Simulation summary

Q: What does r²SCAN+SOC give for a Ta₂NbCN₂(11-20) slab (#156) (4.4 Å slab)?
A: The calculated electronic band gap is 0.00 eV.

Task: estimate the r²SCAN+D3(BJ)-ATM result for a RuPSe(010) slab (#14) (5.9 Å slab).
Answer: ionization energy 5.07 eV

Q: What does r2SCAN meta-GGA give for Ba₅Pd₂Sn (#69)?
A: The cell parameter a is 12.30 angstrom, the b-axis length is 12.36 angstrom and the c lattice constant is 16.01 angstrom.

Q: What does r2SCAN meta-GGA give for K₂SiAs₂ (#72)?
A: The D_calc is 2.868 g/cc, the mean nearest-neighbour distance is 2.794 angstrom, the cell parameter a is 7.002 angstrom, the b-axis length is 13.32 angstrom, the c lattice constant is 6.358 angstrom and the avg. distance from As to its 2 NNs is 2.382 angstrom.
Experimentally, it has a = 6.999 Å (quoted from Hurng et al., on the paper's own axes).

Q: What does TASK give for the (110) surface of RbCuC2 (P4/mmm) (12.6 Å film)?
A: The EA is 1.57 eV.

Task: estimate the r2SCAN meta-GGA result for an Au₅CuBi₄(110) slab (#79) (6.1 Å slab) (remark: doubtful: the k-mesh, or the interpolation on it, may be too coarse).
Answer: WF 4.17 eV

Q: What does r2SCAN meta-GGA give for a Cu₂In(001) slab (#63) (4.3 Å slab)?
A: The mean nearest-neighbour distance is 2.559 angstrom, the film thickness (nucleus to nucleus) is 2.713 angstrom and the minimum distance between any two atoms is 2.440 angstrom.

Task: estimate the MS1 result for Zn4SnGeSi2As8 (P1) (remark: doubtful: it includes the strain energy of another functional's geometry).
Answer: enthalpy of formation -0.12 eV atom⁻¹